1. Tl2CdGeSe4 (space group I-42m): DSH theoretical largest gap near EF 1.455 eV, theoretical energy gap between occupied and unoccupied states 1.455 eV [observed: band gap = 1.52 eV (polycrystal, 300 K, optical absorption)]
2. wurtzite-stannite CdCu2SiSe4: HISS theoretical largest gap near EF 2.048 eV, theoretical energy gap between occupied and unoccupied states 2.048 eV
3. Zn5CdTe6 (space group Cm), Li dopant on a Zn site (site 4 of 5), x_Li = 10%: r²SCAN+D4 theoretical largest gap near EF 1.637 eV, theoretical energy gap between occupied and unoccupied states 0.000 eV
4. Cr2Ba3S6 (space group R-3c), neutral Cr monovacancy (site 2 of 2), 44-atom supercell: AM05 (remark: not the ground state) theoretical largest gap near EF 0.573 eV, theoretical energy gap between occupied and unoccupied states 0.000 eV
5. In3Se2S (space group P3m1), I dopant on a Se site (site 1 of 4), on 1 of 12 sublattice sites: r²SCAN+D3(BJ) theoretical largest gap near EF 0.696 eV, theoretical energy gap between occupied and unoccupied states 0.000 eV
6. ordered Mg0.5Zn0.5S0.5Se0.5 (space group P63mc), neutral Mg monovacancy, 32-atom supercell: HSE06 (remark: doubtful: the moment doesn't fit the electron count, so bands are partly filled on this k-mesh) theoretical largest gap near EF 2.570 eV, theoretical energy gap between occupied and unoccupied states 0.000 eV, total spin magnetic moment of the cell 1 μB, largest local magnetic moment (spin contribution) 0.249 μB
7. GdFeO3-type TiYO3, Mo dopant on a Ti site, on 1 of 8 sublattice sites: PBE0-1/3 (remark: doubtful) theoretical largest gap near EF 3.957 eV [observed: undoped TiYO3 (perovskite, Pnma): band gap = 1.0 eV (Mott insulator)]
8. InPS3Se (space group P1): PBEsol theoretical largest gap near EF 1.921 eV, theoretical energy gap between occupied and unoccupied states 1.921 eV
9. SiO2 (space group Pmma), neutral Si monovacancy (site 2 of 2), 36-atom supercell: r²SCAN theoretical largest gap near EF 3.598 eV, theoretical energy gap between occupied and unoccupied states 1.216 eV [observed: undoped SiO2 (phase not stated): band gap = 9.0 eV (300 K)]
10. ordered In0.75Al0.25N (space group Pmm2): HSE06 theoretical largest gap near EF 1.305 eV, theoretical energy gap between occupied and unoccupied states 1.305 eV
11. MoCa3O6 (space group R-3), Ta dopant on a Mo site (site 2 of 2), on 1 of 4 sublattice sites: PBEsol theoretical largest gap near EF 2.684 eV, theoretical energy gap between occupied and unoccupied states 0.000 eV
12. Pb3TeO4I2 (space group C2), neutral O monovacancy, 30-atom supercell: LDA theoretical largest gap near EF 1.117 eV, theoretical energy gap between occupied and unoccupied states 1.117 eV